Calculated properties

PBEsol predicts that neutral interstitial copper (Cu_{i}) in wurtzite BP (supercell of 36 atoms) has a computed max. energy gap near E_F of 0.337 eV and a computed HOMO-LUMO gap of 0.000 eV. Measurements on undoped BP (adamantine, F-43m) find a band gap of 2.0 eV (300 K).
PBE0 predicts that rhombohedral Ca2Pt3O8 (space group R-3m) has a computed max. energy gap near E_F of 3.725 eV and a computed HOMO-LUMO gap of 3.725 eV.
PBE gives a neutral zinc-on-magnesium antisite (Zn_{Mg}) in tetragonal ordered Mg0.5Zn0.5O (space group P-4m2) (supercell of 32 atoms) a computed max. energy gap near E_F of 1.760 eV and a computed HOMO-LUMO gap of 1.760 eV. Experiment gives Mg0.5Zn0.5O (alloy) a band gap of 4.5 eV (film, metastable solid solution).
PBE predicts that Ir substituting for Ru (site 1 of 2) in beta-RuP4 (space group P-1) (1 in 6) has a computed max. energy gap near E_F of 0.984 eV and a computed HOMO-LUMO gap of 0.000 eV. In the lab, undoped RuP4 (h, triclinic, P-1) shows a band gap of 0.64 eV (powder, 400 to 550 K, thermal gap, twice the resistivity activation energy, resistivity vs temperature).
PBEsol predicts that chalcopyrite ZnSiAs2 (-1% biaxial strain in the (001) plane, indexed on the ordered cell) has a computed max. energy gap near E_F of 1.084 eV and a computed HOMO-LUMO gap of 1.084 eV. Experiment gives unstrained ZnSiAs2 (chalcopyrite, I-42d) a band gap of 1.7 eV (298 K).
PW91 predicts that a substitutional calcium impurity at the sodium site (Ca_{Na}) (4-fold site) in monoclinic Na3CuO2 (space group C2/c) (1 out of 12) has a computed max. energy gap near E_F of 1.105 eV and a computed HOMO-LUMO gap of 0.000 eV.
PBEsol gives S substituting for N (next to 4 Si) in GeSi5N8 (space group R-3m) (1 in 16) a computed max. energy gap near E_F of 1.097 eV and a computed HOMO-LUMO gap of 0.000 eV.
HSE06 predicts that trigonal GaAl2P3 (space group P3m1) has a computed max. energy gap near E_F of 2.304 eV and a computed HOMO-LUMO gap of 2.304 eV.
LAK gives a substitutional tin impurity at the indium site (Sn_{In}) in tetragonal ordered In0.5Al0.5P (space group P-4m2) (10% Sn-doped) a computed max. energy gap near E_F of 2.163 eV and a computed HOMO-LUMO gap of 0.000 eV. In the lab, In0.5Al0.5P (zincblende random alloy, F-43m) shows a smallest direct gap of 2.6 eV (film, low-temperature optical absorption).
HSE06 predicts that a neutral oxygen-site vacancy (V_{O}) (next to 1 Cu and 3 Sc) in trigonal ScCu2AlO4 (space group P-3m1) (supercell of 32 atoms) has a computed max. energy gap near E_F of 2.165 eV and a computed HOMO-LUMO gap of 2.165 eV.
PBE+D3 gives 4H-SiC a computed max. energy gap near E_F of 2.232 eV and a computed HOMO-LUMO gap of 2.232 eV. Measurements on it find a band gap of 3.26 eV (4H, indirect).
HSE06 gives tetragonal Al3AsSb2 (space group P-4m2) a computed max. energy gap near E_F of 1.418 eV and a computed HOMO-LUMO gap of 1.418 eV.
r2SCAN0 predicts that In2GaAlO6 (space group P-6m2) has a computed max. energy gap near E_F of 4.359 eV and a computed HOMO-LUMO gap of 4.359 eV.
PBE gives a neutral Pb vacancy in galena (PbS) (space group Fm-3m) (32-atom cell) a computed max. energy gap near E_F of 0.270 eV and a computed HOMO-LUMO gap of 0.000 eV. In experiments on undoped PbS (Fm-3m), the band gap is 0.41 eV (powder, diffuse reflectance).
HSE06@PBE gives As substituting for P in zinc-blende InP (space group F-43m) (1 in 16) a computed max. energy gap near E_F of 1.030 eV and a computed HOMO-LUMO gap of 1.030 eV. In experiments on undoped InP (F-43m), the band gap is 1.35 eV (300 K).
PBE0@PBE gives a substitutional chlorine impurity at the iodine site (Cl_{I}) in B1 KI (1 out of 16) a computed max. energy gap near E_F of 5.540 eV and a computed HOMO-LUMO gap of 5.540 eV. Experiment gives undoped KI (B1 (NaCl-type), Fm-3m) a band gap of 6.2 eV.